Computed values

Ge3Si5 in Cm, No. 8, at 8 GPa by DFT (LDA) (remark: doubtful: the gap is so narrow that the bands may be crossed or inverted) => theoretical minimum vertical band gap 0.392 eV
LiTl2Bi3Se6 (lithium thallium bismuth selenide) in C2/m, No. 12, (010) plane strained biaxially by +1.5%, remaining dimensions unchanged by DFT-PBE => ⟨dNN⟩ 2.990 Å, minimum first-shell coordination distance d_min of Tl 3.223 Å, maximum first-shell bond length around thallium 3.312 Å
rock-salt ZrN in Fm-3m by DFT-PBE => atomic volume 12.1 Å^3/atom [experimental value: volume 11.99 Å³/atom (diffraction)]
ZrTi3O8 (zirconium titanium oxide) in C222, No. 21 by GFN1-xTB (tight binding) => atomic volume 10.8 Å^3/atom
ZnCuO2 (zinc copper oxide) in P4mm, No. 99, with the lattice vectors of ZnSnO2 by DFT (LDA) => ⟨vF⟩ 4.960 10⁵ m/s
CdS in P63mc, on the lattice of CdSe by DFT-PBEsol => min. optical phonon freq. at Γ (imag. as negative) 50.35 cm⁻¹
Hg2Zn5S6Te in R3m, No. 160, (0001) biaxial strain, ε = +2% by DFT-PBEsol => strain perpendicular to the (0001) plane -1.468 %
Sn2Si3 in Cm, -1% biaxial strain in the (001) plane by DFT-r2SCAN => elastic strain energy 2.255 meV atom⁻¹, mean in-plane stress σ∥ (positive = tensile) -1.402 GPa
MoTe2 (molybdenum telluride), two-dimensional crystal by DFT-PBEsol => electron affinity χ 3.73 eV
PbSnNF in Amm2, No. 38 by SCAN (remark: doubtful: it includes the strain energy of another functional's geometry) => E_form -0.54 eV atom⁻¹
Sn3SSeTe in P3m1, No. 156 by DFT-PBEsol => C44 51.04 GPa, Poisson's ratio from the Hill-averaged bulk and shear moduli 0.256, polycrystalline longitudinal elastic wave velocity vl 3.965 km/s, polycrystalline transverse sound velocity 2.271 km/s, ΘD (elastic) 250.8 K
Zr2NbCN2 in P-3m1, No. 164 by revTPSS => atomic volume 11.8 Å^3/atom
GaBN2 in P-6m2, No. 187 by rev-vdW-DF2 (remark: doubtful) => hole effective mass mh* harmonically averaged over directions 0.528 m_0
Ba2GeVS6 in P-3m1, No. 164 by DFT-PBEsol => density 4.486 g/cm³, ⟨dNN⟩ 2.573 Å, a-axis lattice constant 6.637 Å, lattice parameter c 5.730 Å, avg. NN distance at the Ge site (6 neighbors) 2.386 Å
intermetallic Fe2PtPd in Pmmm, No. 47 by DFT-PBEsol => net magnetization 1.66 Bohr magnetons per atom
Sn2SSe in P4/mmm, No. 123, uniaxial strain ε = -1.6% along [100] by DFT-r2SCAN => min. optical phonon freq. at Γ (imag. as negative) -115.7 cm⁻¹